Computed values

RbNaLi2O2(100) surface (#31), 6.9 Å film | GGA-PBE | ionization energy: 2.91 eV
Ga3PAsSb(010) surface (#44), 4.1 Å film | GGA-PBEsol | ionization energy: 4.76 eV
Bi2Te3 (R-3m), sheet, 2 layers | r2SCAN+D3(BJ) | ionization energy: 5.11 eV; vs experiment: Bi2Te3 (R-3m): ionisation energy = 5.3 eV (photoemission threshold)
alpha-cristobalite-like CO2 (P41212), (001) surface, 5.6 Å film | r2SCAN meta-GGA | ionization energy: 9.50 eV
InN(11-20) surface, 3.6 Å film | GGA-PBE | ionization energy: 5.43 eV
wolframite InTaO4 (P2/c), (010) surface, 11.6 Å film | r2SCAN meta-GGA | ionization energy: 7.29 eV
SnGeO4 (Cmmm), (010) surface, 9.8 Å film | RPBE | ionization energy: 6.98 eV
SnHfO4(110) surface (#109), 4.8 Å film | r2SCAN meta-GGA | ionization energy: 8.09 eV
beta-cristobalite SiO2(110) surface (#122), 7.1 Å film | r2SCAN meta-GGA | ionization energy: 8.33 eV; vs experiment: SiO2 (amorphous): ionisation energy = 9.4 eV
InS, sheet | HSE06+D3(BJ) | ionization energy: 6.86 eV
tetragonal PtS(101) surface, 12.1 Å film | r2SCAN meta-GGA | ionization energy: 5.59 eV
CdZn4Se5 (R3m), (11-20) surface, 6.1 Å film | GGA-PBE | ionization energy: 5.57 eV
GaAs(110) surface, 8.1 Å film | GGA-PBE | ionization energy: 4.98 eV; vs experiment: ionisation energy = 5.47 eV ((110) face)
ZrTiO4(100) surface (#119), 3.9 Å film | GGA-PBEsol | ionization energy: 7.24 eV
Ga3PAs2 (Imm2), (100) surface, 4.0 Å film | GGA-PBEsol | ionization energy: 5.32 eV
GaAlP2 (P3m1), (11-20) surface, 9.7 Å film | GGA-PBE | ionization energy: 5.62 eV
Ga2AlSb3(11-20) surface (#156), 4.4 Å film | DFT-LDA | ionization energy: 4.97 eV
H2NiO2 (#164), 2D sheet, 3 layers | r2SCAN+rVV10 | ionization energy: 2.90 eV
CdGeO3(11-20) surface (#167), 7.9 Å film | HSE06@PBE | ionization energy: 7.77 eV
In2GaP3(010) surface (#44), 12.1 Å film | WC | ionization energy: 5.03 eV
HfGeO4(100) surface (#65), 9.7 Å film | PBE0@PBE | ionization energy: 9.31 eV
SnGe4Se2Te3(010) surface (#8), 6.2 Å film | GGA-PBEsol | ionization energy: 4.76 eV
Zr2Se3S (#8), 2D sheet, 1 layer | PBE+D3(BJ) | ionization energy: 5.65 eV
ZrSSe (#160), 2D sheet, 1 layer | PBE+D3(BJ) (remark: doubtful) | ionization energy: 6.47 eV
Nb2S5 (Pmmn), sheet, 1 layer | r2SCAN+rVV10 | ionization energy: 6.86 eV
Sn2ZrPtS4Se4, 2D sheet | DFT-LDA | ionization energy: 6.09 eV
Pb2SSe(11-20) surface (#166), 8.6 Å film | HSE06@PBE | ionization energy: 5.15 eV
CdTe(110) surface, 4.7 Å film | LAK | ionization energy: 5.57 eV; vs experiment: ionisation energy = 5.78 eV ((110) face, photothreshold)
Ga2AlSbAs2 (P3m1), (11-20) surface, 8.2 Å film | PBE+D3(BJ) | ionization energy: 4.89 eV
PbO, neutral missing O atom in a sheet, 36-atom cell | GGA-PBE | ionization energy: 3.21 eV
rock-salt ZnO (Fm-3m), (001) surface, 6.4 Å film | MS2 | ionization energy: 5.11 eV; vs experiment: ZnO (P63mc): ionisation energy = 7.7 eV (hole-blocking layer, quoted as HOMO level)
CdHgSTe(11-20) surface (#160), 4.4 Å film | HSE06 hybrid DFT | ionization energy: 5.92 eV